DFT results

According to LDA, a (100) slab of Sn₂SeTe (C2/m) (7.1 Å thick film) has a calculated energy gap of 0.00 eV.
At the GGA-PBEsol level, a (110) slab of MgCdTe₂ (I4̄2d) (4.6 Å thick film) shows a calculated energy gap of 2.39 eV.
According to GGA-PBEsol, a (110) slab of TiTaSi₄ (C2/m) (6.8 Å thick film) has a calculated energy gap of 0.00 eV.
At the GGA-PBEsol level, a (110) slab of Pd₂LiBi (Fm3̄m) (4.6 Å thick film) shows a calculated energy gap of 0.00 eV.
According to optB88-vdW, delafossite CuGaO2 (R-3m) has a calculated energy gap of 0.86 eV. When it is measured, the band gap is 2.55 eV (powder, optical absorption).
At the HSE level, alpha-GeTe (remark: doubtful) shows a calculated energy gap of 1.09 eV. In experiments on GeTe (R3m), the optical gap is 0.5 eV.
At the GGA-PBEsol level, TiWTa₂Ge₄Si₄ (C222) shows a calculated energy gap of 0.00 eV.
According to r2SCAN0, ScAlSi₂O₇ (C2) has a calculated energy gap of 7.77 eV.
According to PBE+D3(BJ), a 2D form of Hf₃TiS₈ (P3̄m1) (1-layer-thick film) has a calculated energy gap of 0.68 eV.
At the PW91 level, HgMg₃Zn₂S₄Se₂ (Cm) shows a calculated energy gap of 1.50 eV.
At the HSE03 level, VWO₅ (Pm) shows a calculated energy gap of 0.00 eV.
According to r²SCAN, Cd3SSe2 (I-4m2) has a calculated energy gap of 1.15 eV.
According to GGA-PBE, CdZn4O5 (Cm) has a calculated energy gap of 0.34 eV.
At the GGA-PBEsol level, a (0001) slab of LiFe₆Ge₄ (R3̄m) (12.8 Å thick film) shows a calculated energy gap of 0.00 eV.
At the PBE0@PBE level, a 2D form of Sn₃PtSe₈ (C2/m) (N = 2 layers) shows a calculated energy gap of 2.15 eV.
At the r2SCAN+rVV10 level, rutile HfO₂ (P4₂/mnm) shows a calculated energy gap of 4.53 eV. When HfO2 (phase not stated) is measured, the band gap is 5.8 eV.
At the LDA level, a 2D form of CrSBr (Pmmn) (N = 2 layers) (remark: doubtful: the gap is so narrow that the bands may be crossed or inverted) shows a calculated energy gap of 0.10 eV. Experiment gives CrSBr (Pmmn) an optical gap of 1.32 eV (film, 7 layers, 4 K, micro-photoluminescence).
According to LDA, HfSnSe4 (C2/m) has a calculated energy gap of 0.00 eV.
According to r²SCAN, a (111)-oriented film of CaF₂ (t ≈ 9 Å, outermost F atoms replaced with Cl) has a calculated energy gap of 6.10 eV.
At the GW (G0W0 from PBE) level, GeSiN₂O (P2₁) shows a calculated energy gap of 5.95 eV.
According to HSE06@PBE, a 2D form of Tl₂ClI (Amm2) (1-layer-thick film) has a calculated energy gap of 2.72 eV.
At the r²SCAN level, a (001) slab of α-Fe (11.3 Å thick film) shows a calculated energy gap of 0.00 eV. In the lab, bulk Fe (Im-3m) shows a band gap of 0 eV (a metal, no gap).
At the HSE06@PBE level, a sheet of r-BN (R3m) (1 layer) shows a calculated energy gap of 5.65 eV. As measured, BN (R3m) has an optical gap of 6.15 eV (film, 1 layer, 4 K, deep-UV reflectance contrast).
According to GGA-PBE, a (001) slab of IrRu₂NiGe₂ (P4̄m2) (18.7 Å thick film) has a calculated energy gap of 0.00 eV.
At the r²SCAN level, a (001) slab of MnP-type CrP (Pnma) (11.9 Å thick film) shows a calculated energy gap of 0.00 eV.
According to LDA, NaFeAs (P4/nmm) has a calculated energy gap of 0.00 eV.
According to PW91, a (101̄0) slab of LaNiZn (P6̄2m) (18.5 Å thick film) has a calculated energy gap of 0.00 eV.
According to HSE, P₂Se₃ (P2₁/c) has a calculated energy gap of 2.15 eV.
According to r²SCAN, a (110) slab of SnSeS (Imma) (5.3 Å thick film) has a calculated energy gap of 1.27 eV. In the lab, SnSeS (alloy, P-3m1) shows a band gap of 1.59 eV (nanostructure, diffuse reflectance).
According to PW91, a (100) slab of In₂BAs₃ (Imm2) (5.9 Å thick film) has a calculated energy gap of 0.43 eV.
At the HSE level, a 2D form of Sn₄S₃O shows a calculated energy gap of 2.23 eV.
According to LDA, a (112̄0) slab of CSi₃ (R3m) (9.9 Å thick film) has a calculated energy gap of 0.00 eV.